Computed values

formula, space group, case, method, remark, result, experiment
(110) MgO surface, -, 10.5 Å thick, PBE0@PBE, -, computed minimum direct band gap 4.348 eV, "bulk MgO (rock-salt, Fm-3m): band gap 7.8 eV (approximate)"
BaPbTi2O6, #25, -, SevenNet-0 (machine-learned potential), -, V/N 14 A^3/atom, -
In2Ga2P3As, Pmm2, "neutral As vacancy, 32-atom cell, from the pure elements", DFT-PBE, doubtful: it includes the strain energy of another functional's geometry, defect formation enthalpy ΔH_f 2.1 eV, -
ordered InP0.5As0.25Sb0.25, #111, "Sn substitutional on Sb, site fraction 1/4", revTPSS, doubtful: it includes the strain energy of another functional's geometry, ΔE_sub 1.0 eV, -
(001) ZrS surface, #129, 21.4 Å thick, DFT (LDA), -, average nearest-neighbor distance 2.557 Å; vertical distance between the film's topmost and bottommost nuclei 19.21 Å; minimum atomic pair distance r_min 2.510 Å, -
(100) LiSc2Ga2 surface, #127, 13.7 Å thick, DFT-PBE, -, density of states within about 0.2 eV of the Fermi energy 1.001 states/eV per atom, -
HfO2, -, "neutral O vacancy in a sheet, 36 atoms per supercell", DFT-PBE, -, thickness excluding van der Waals radii 1.986 Å; mean radial shift ⟨Δr⟩ of the defect's first neighbours (negative if inward) 0.029 Å; maximum host-atom displacement 0.052 Å, -
PbSnBr4, #12, -, DFT (LDA), doubtful: it includes the strain energy of another functional's geometry, formation energy from the elements -1.1 eV atom⁻¹, -
(010) ordered TiSn0.5Ge0.5O4 surface, #71, 9.8 Å thick, DFT-PBEsol, -, computed minimum direct band gap 1.066 eV, -
Pt3NiSi4, #11, -, DFT-r2SCAN, -, computed energy gap 0.0 eV, -
SnSi2GeO8, P1, -, rigid-ion Morse (force field), -, bulk modulus B 3 GPa, -
(101) rutile TiO2 surface, -, 7.4 Å thick, DFT-PBEsol, -, E_vac − E_CBM 4.6 eV, "TiO2 (rutile, P42/mnm): electron affinity 3.9 eV (approximate)"
cubic perovskite BaRuO3, #221, -, PW91, -, V/N 13 A^3/atom, BaRuO3 (R-3m): volume 13.78 Å³/atom (diffraction)
TiNiGe2, Pmn21, "(100) surface, 9.7 Å film", DFT (LDA), -, vacuum work function 4.5 eV, -
BiSbSTe2, -, "neutral Sb-on-Te antisite (next to 2 Bi and 1 Sb) in a sheet, 20-atom cell, from the pure elements", optB88-vdW, doubtful: it includes the strain energy of another functional's geometry, defect formation enthalpy ΔH_f 1.4 eV, -
ordered Ba0.5Sr0.5PbO3, #44, -, MACE-MPA-0 (machine-learned potential), -, formation energy from the elements -1.9 eV atom⁻¹, -